{"formula": "In3GaTeSe3", "sg": "#6", "xc": "r²SCAN+D3(BJ)", "cell volume per atom [Å³/atom]": 30.0}
{"formula": "Os4Ga", "sg": "#87", "xc": "MACE-MPA-0 (machine-learned potential)", "cell volume per atom [Å³/atom]": 14.1}
{"formula": "CaGeO3 perovskite", "sg": "Pnma", "xc": "MACE-MPA-0 (machine-learned potential)", "cell volume per atom [Å³/atom]": 10.8, "expt.": "volume = 10.32 Å³/atom (diffraction)"}
{"formula": "Cs3RbPb4Br12", "sg": "#229", "xc": "r2SCAN", "cell volume per atom [Å³/atom]": 41.7}
{"formula": "ScZr4In5", "sg": "#123", "xc": "PET-OMat-S (machine-learned potential)", "cell volume per atom [Å³/atom]": 22.3}
{"formula": "ScCuAlSn", "sg": "#47", "xc": "PBEsol", "cell volume per atom [Å³/atom]": 17.4}
{"formula": "La2ZnPtO6", "sg": "#14", "xc": "MACE-MPA-0+D3(BJ) (machine-learned potential)", "cell volume per atom [Å³/atom]": 12.8}
{"formula": "caesium hexafluoroplatinate(IV)", "sg": "#225", "xc": "PBEsol", "cell volume per atom [Å³/atom]": 20.0}
{"formula": "La5P4As", "sg": "Immm", "xc": "PBEsol", "cell volume per atom [Å³/atom]": 27.1}
{"formula": "ZrFe2Sn", "sg": "Fm-3m", "xc": "PET-MAD-S 1.6 (machine-learned potential)", "cell volume per atom [Å³/atom]": 14.9}
{"formula": "YIrSn", "sg": "#62", "xc": "r2SCAN", "cell volume per atom [Å³/atom]": 21.2}
{"formula": "Ga8Se3S5", "sg": "#8", "xc": "PET-MAD-S 1.6+D3(BJ) (machine-learned potential)", "cell volume per atom [Å³/atom]": 22.5}
{"formula": "SrY3Pd4", "sg": "#8", "xc": "r2SCAN", "cell volume per atom [Å³/atom]": 23.4}
{"formula": "TaWMo", "sg": "#107", "xc": "EAM (force field)", "cell volume per atom [Å³/atom]": 16.4}
{"formula": "Co5Si", "sg": "#123", "xc": "PBEsol", "cell volume per atom [Å³/atom]": 10.4}
{"formula": "Cd2Zn3Hg3S6Se2", "sg": "#1", "xc": "Stillinger-Weber (force field)", "cell volume per atom [Å³/atom]": 23.7}